First-principles data

Compound  Symmetry  Functional  Remark  Result  measured
Fe1 Li1 O4 Ti1  Cm  r2SCAN+U  the magnetic order is undecided  magnetic moment 0.4 μB per atom  Fe1 Li1 O4 Ti1 (spinel, Fd-3m): saturation moment per atom = 0.02 μB (quenched from 1000 °C)
FeOCl-type TiNBr  -  r2SCAN+D4  -  magnetic moment 0.0 μB per atom  -
Ac2AgO4  I4/mmm  r²SCAN  -  volume 16 Å³ per atom  -
B1 Pt2  Pnnm  r²SCAN  -  volume 13 Å³ per atom  -
Ba1 Br1 P1  Cmcm  PBE  -  density 4.36 g/cm³; energy above competing phases 157 meV/atom; cohesive energy 3.65 eV/atom; states at Fermi level 0.37 per eV per atom  -
C2 Fe1 Gd1  Amm2  r2SCAN+rVV10  -  volume 13 Å³ per atom  -
Li1 Mn1 Ni1 O4  P-1  r2SCAN+U  -  volume 10 Å³ per atom  -
O6 Ru1 Sr2 Tb1  P21/c  r²SCAN  -  volume 14 Å³ per atom  volume = 13.80 Å³/atom (diffraction)
Ag2 Br1 I1 Te4  C2  HSE06 under pressure (with r2SCAN+rVV10's cells and pressures)  -  HSE06 gap's slope with the logarithm of the volume 4.22 eV; least direct HSE06 gap's slope with the logarithm of the volume 3.06 eV  -
Cl7 Fe2  P-31m  r2SCAN+rVV10  -  magnetisation 0.43 T  -
Ba1 Bi1 F5  R3m  PBE0  -  computed band gap 7.5 eV  -
pyrite-type MgTe2  -  HSEsol  -  computed least direct gap 1.81 eV; density 5.43 g/cm³; energy above competing phases -45 meV/atom  -
Bi1 Br3  P63/mmc  r2SCAN+D4  -  volume 40 Å³ per atom  Bi1 Br3 (C2/m): volume = 36.37 Å³/atom (diffraction)
Ba1 Cs1 Sb1 Se4  P21/m  PBE  -  formation energy -1.0 eV per atom  -
F4 Fe1 Li1  Pbcn  r2SCAN+U  -  formation energy -2.8 eV per atom  -
NaZnP  P63/mmc  r2SCAN+rVV10  -  magnetic moment 0.0 μB per atom  -
F3 Mn1  Pm-3m  r2SCAN+U  -  volume 14 Å³ per atom  F3 Mn1 (C2/c): volume = 12.55 Å³/atom (diffraction)
calcite-type FeBO3  -  r2SCAN+U  -  magnetic moment 0.0 μB per atom  -
Ag1 F8 Hg1  Imm2  PBE  -  volume 19 Å³ per atom  -
Ag1 Cl5 Ga1  C2/m  r2SCAN+rVV10  -  largest atomic moment 0.38 μB; magnetisation 0.00 T; lead of parallel spins over the best other order -4 meV per magnetic atom  -
LiCoN  Pnma  r²SCAN  -  computed band gap 0.2 eV  -
Ag4 Cl5 F3  Pm  PBEsol  the magnetic order is undecided  magnetic moment 0.0 μB per atom  -
F6 Pt1 Tl2  Fm-3m  r²SCAN  -  magnetic moment 0.0 μB per atom  -
HgAuSCl  Pbcm  r2SCAN+D3  -  magnetic moment 0.0 μB per atom  -